the lutetium scandium boride Lu3ScB8 (P6/mmm) was studied in vdW-DF-cx, where its N(E) within ~0.4 eV of EF equals 0.292 states/eV per atom.

WC-type vanadium nitride (P-6m2) was studied in r²SCAN, where its N(E) within ~0.4 eV of EF equals 0.195 states/eV per atom, its polarization-averaged intraband plasma energy equals 1.588 eV, its free-carrier plasma energy in the ab plane equals 1.645 eV, its bare c-axis plasma frequency ωp,c equals 1.469 eV, its ρ × λ (directional average) equals 66.11 10⁻¹⁶ Ω m² and its basal-plane ρλ equals 61.04 10⁻¹⁶ Ω m². Measurements on VN (Fm-3m) find a plasma energy of 6.4 eV (film, 300 nm, spectroscopic ellipsometry) and a plasma energy of 8.04 eV (film, 295 K, Drude-Lorentz fit to published optical spectra).

Within PBEsol, Au6Zn2Cu (P-1) is found to have a N(E) within ~0.4 eV of EF of 0.297 states/eV per atom and a maximum zone-centre vibrational frequency of the computational cell of 186.8 cm⁻¹.

ordered YHf0.75Zr0.25As (C2/m) was studied in PBEsol, where its N(E) within ~0.4 eV of EF equals 0.814 states/eV per atom, its G_Hill equals 57.81 GPa, its Young's modulus (Voigt–Reuss–Hill average) equals 145.8 GPa, its νH equals 0.261, its longitudinal sound velocity vl (polycrystalline) equals 4.618 km s⁻¹ and its transverse elastic wave velocity in the polycrystal equals 2.627 km s⁻¹.

Within optB88-vdW, intermetallic Hf3Zr3AuSn (R3) is found to have a N(E) within ~0.4 eV of EF of 0.843 states/eV per atom.

dihafnium sulfide (P-3m1) was studied in optPBE-vdW, where its N(E) within ~0.4 eV of EF equals 0.316 states/eV per atom.

HfSn3S6Te2 (P3m1) was studied in rVV10, where its N(E) within ~0.4 eV of EF equals 0.244 states/eV per atom, its G_Hill equals 16.43 GPa, its Young's modulus (Voigt–Reuss–Hill average) equals 42.57 GPa, its elastic tensor component C11 equals 89.19 GPa, its elastic tensor component C12 equals 36.12 GPa and its elastic tensor component C13 equals 16.02 GPa.

Within r²SCAN+D3(BJ), tin monophosphide (R3m) is found to have a N(E) within ~0.4 eV of EF of 0.068 states/eV per atom and a maximum zone-centre vibrational frequency of the computational cell of 335.8 cm⁻¹.